Calculated properties

DFT-PBEsol run on Ga₃AlAs₂N₂ in Pm finished: electronic density of states near the Fermi level (within about 0.4 eV) = 0.070 states/eV per atom, alloy formation enthalpy from the Pm parent compounds Ga₃AlN₄ and Ga₃AlAs₄ = 215.8 meV/atom
DFT-PBEsol run on TaMoN2 in P-3m1, (10-10) surface, 5.0 Å film finished: workfunction = 4.7 eV
AM05 run on PdAl₂ (111) in Fm-3m, d_slab = 17.2 Å finished: workfunction = 3.9 eV
SCAN run on B1 ZrN, S atom occupying a N lattice site, 1 of 16 replaced finished: electronic density of states near the Fermi level (within about 0.4 eV) = 0.320 states/eV per atom
DFT-PBE run on SiGe₃ in Imm2 finished: calculated density = 4.448 g/cm3, mean nearest-neighbour distance = 2.432 Å, a-axis lattice constant = 4.010 Å, lattice parameter b = 13.22 Å, c-axis lattice parameter = 6.930 Å, mean interatomic distance between germanium and its 4 nearest neighbouring atoms = 2.470 Å
PET-OMat-S (machine-learned potential) run on Cr2NCl in P3m1, (11-20) surface, 6.3 Å film finished: surface energy = 0.6 J/m^2
DFT-PBEsol run on PbSi5C6 in Cm, P substituting for Si (site 3 of 5), 1 in 10 finished: substitutional energy = 1.9 eV
DFT (LDA) run on zincblende MgS finished: cell volume per atom = 22 A^3/atom; vs experiment: MgS (Fm-3m): volume 17.61 Å³/atom (diffraction)
DFT-HSE06 run on wurtzite BeTe (11-20), d_slab = 8.0 Å finished: valence band maximum below the vacuum level = 6.1 eV
DFT-r2SCAN run on Sn₂GeSi (110) in C2/m, film thickness: 6.1 Å, termination: H finished: calculated min. direct gap = 1.997 eV
optB88-vdW run on cubic TiH₂ finished: electronic density of states near the Fermi level (within about 0.2 eV) = 0.594 states/eV per atom, mean magnitude of the group velocity on the Fermi surface = 1.881 10⁵ m/s
HSE06@PBE run on Cd₃Br₄Cl₂ in P-1, 2D slab, 1-layer slab finished: electron affinity χ = 3.6 eV